{"compound": "ordered Sn0.5Ge2.5N4", "space_group": "No. 6", "system": "(001) plane strained biaxially by -1.2%", "method": "GGA-PBEsol", "average volume per atom [Å³ per atom]": 13}
{"compound": "Ba1 Fe2 O9 V2", "space_group": "No. 36", "method": "PBE+U", "average volume per atom [Å³ per atom]": 15}
{"compound": "Ba2 F1 Sc1 Te3", "space_group": "No. 107", "system": "at 3 GPa", "method": "SevenNet-l3i5 (machine-learned potential)", "average volume per atom [Å³ per atom]": 33}
{"compound": "C1 O4 Si1", "space_group": "No. 65", "system": "at 4 GPa", "method": "PBE+D3(BJ)", "average volume per atom [Å³ per atom]": 7}
{"compound": "NaCl-type GaN", "method": "GFN1-xTB (tight binding)", "average volume per atom [Å³ per atom]": 11, "expt.": "GaN (P63mc): volume = 11.52 Å³/atom (diffraction)"}
{"compound": "In3P2As", "space_group": "P3m1", "method": "rSCAN", "average volume per atom [Å³ per atom]": 27}
{"compound": "Al1 B7 P8", "space_group": "No. 25", "method": "SevenNet-0+D3(BJ) (machine-learned potential)", "average volume per atom [Å³ per atom]": 16}
{"compound": "N3 Nb1 Ta1 Ti1", "space_group": "No. 12", "method": "r²SCAN", "average volume per atom [Å³ per atom]": 10}
{"compound": "ZrPdSi4", "space_group": "Amm2", "method": "GGA-PBEsol", "average volume per atom [Å³ per atom]": 15}
{"compound": "Al2 Sn1", "space_group": "No. 71", "method": "GGA-PBE", "average volume per atom [Å³ per atom]": 21}
{"compound": "ordered ZnS0.5Se0.5", "space_group": "No. 115", "system": "uniaxially strained by -1.2% along [001]", "method": "Stillinger-Weber (force field)", "average volume per atom [Å³ per atom]": 21}
{"compound": "Al2 Ni1 W1", "space_group": "No. 225", "method": "MACE-MPA-0 (machine-learned potential)", "average volume per atom [Å³ per atom]": 13}
{"compound": "ordered HgSe0.8Te0.2", "space_group": "No. 119", "method": "optB88-vdW", "average volume per atom [Å³ per atom]": 32}
{"compound": "orthorhombic tridymite (SiO2)", "space_group": "No. 20", "system": "(001) plane strained biaxially by +0.75%", "method": "GGA-PBEsol", "average volume per atom [Å³ per atom]": 16, "expt.": "unstrained SiO2 (C2221): volume = 15.08 Å³/atom (diffraction)"}
{"compound": "Br4 Ca1 Cd1", "space_group": "No. 10", "method": "PBE+D3(BJ)", "average volume per atom [Å³ per atom]": 30}
{"compound": "Bi1 Br1 Mg2", "space_group": "No. 160", "method": "r2SCAN+rVV10", "average volume per atom [Å³ per atom]": 33}
{"compound": "ordered InTe0.25Se0.5S0.25", "space_group": "No. 156", "method": "PBE+D3", "average volume per atom [Å³ per atom]": 31}
{"compound": "CdHfO3", "space_group": "Pm-3m", "method": "GGA-PBEsol", "average volume per atom [Å³ per atom]": 13}
{"compound": "Ge3 N4", "space_group": "No. 220", "method": "LDA", "average volume per atom [Å³ per atom]": 11}
{"compound": "fcc Pt", "method": "r²SCAN", "average volume per atom [Å³ per atom]": 15, "expt.": "volume = 15.08 Å³/atom (diffraction)"}
{"compound": "NaCl-type SnSe", "system": "(110) plane strained biaxially by -2.4%", "method": "GGA-PBE", "average volume per atom [Å³ per atom]": 27, "expt.": "unstrained SnSe (Fm-3m): volume = 27.27 Å³/atom (diffraction)"}
{"compound": "Ca1 O6 Pb1 Ti2", "space_group": "No. 99", "system": "uniaxially strained by +1.2% along [110]", "method": "LDA", "average volume per atom [Å³ per atom]": 12}
{"compound": "ordered Mg0.5Cd0.25Zn0.25Se", "space_group": "No. 12", "method": "SevenNet-l3i5 (machine-learned potential)", "average volume per atom [Å³ per atom]": 21}
{"compound": "ZnMn2Se4", "space_group": "Fd-3m", "method": "GGA-PBE", "average volume per atom [Å³ per atom]": 22}